Simulation summary

At the TM level, orthorhombic Mg2Al5In intermetallic (space group C222) shows a density of states within about 0.4 eV of the Fermi energy of 0.385 states/eV per atom and an E_mix (ref. MgIn3 and MgAl3, both I4/mmm) of 38.24 meV atom⁻¹.
At the DFT (PBEsol) level, tetragonal W5Mo4 intermetallic (space group I4/mmm) (under 10 GPa pressure) shows a min. optical phonon freq. at Γ (imag. as negative) of 125.2 cm-1.
At the DFT-LDA level, rhombohedral LaInSe2 (lanthanum indium selenide) (space group R3m) (remark: doubtful: it includes the strain energy of another functional's geometry) shows a formation enthalpy of -1.24 eV/atom.
According to mBEEF, orthorhombic SrMgPdSn2 intermetallic (space group F222) has a cell volume per atom of 24.9 Å³/atom.
According to r2SCAN meta-GGA, monoclinic Fe6IrRh2Au3 intermetallic (space group C2/m) has a cell volume per atom of 14.1 Å³/atom.
At the SOGGA level, Pb2GeSi7 (space group R3m) (remark: doubtful: it includes the strain energy of another functional's geometry) shows a formation enthalpy of 0.28 eV/atom.
According to HSE06 hybrid DFT, tetragonal BaO2 (space group I4/mmm) has a computed lowest direct band-gap energy E_dir of 3.850 eV.
At the DFT-LDA level, monoclinic HfCl2I2 (space group P2/c) (remark: doubtful: it includes the strain energy of another functional's geometry) shows a formation enthalpy of -1.65 eV/atom.
According to r2SCAN meta-GGA, tetragonal YZnSn2 intermetallic (space group P4/nmm) (+1% (001) biaxial strain, out-of-plane dimension fixed) has a min. optical phonon freq. at Γ (imag. as negative) of 46.61 cm-1.
According to DFT (PBEsol), cubic FeNbF6 (iron niobium fluoride) (space group Fm-3m) has a min. optical phonon freq. at Γ (imag. as negative) of 36.57 cm-1.
At the LDA+SOC level, B2 ScZn (space group Pm-3m) shows a formation enthalpy of -0.40 eV/atom. As measured, it has a formation enthalpy of -83 kJ/mol (298 K, high-temperature direct synthesis calorimetry).
At the DFT (PBEsol) level, rhombohedral Pd2NiIn4 intermetallic (space group R-3m) (remark: doubtful: two programs disagree under PBEsol) shows a cell volume per atom of 19.8 Å³/atom.
At the r2SCAN meta-GGA level, cubic Ti4BN3 (space group Pm-3m) (remark: without LO-TO splitting) shows a top zone-centre optical mode of 659 cm-1.
At the HSE06 hybrid DFT level, Ag5In (space group P-62m) shows a density of states within about 0.2 eV of the Fermi energy of 0.235 states/eV per atom.
At the HSE06 hybrid DFT level, monoclinic AgTaO3 (silver tantalum oxide) (space group C2/m) shows a computed E_g of 3.27 eV.
According to vdW-DF3-opt1, monoclinic SnCdK2S3Se (space group Cm) has a cell volume per atom of 28.0 Å³/atom.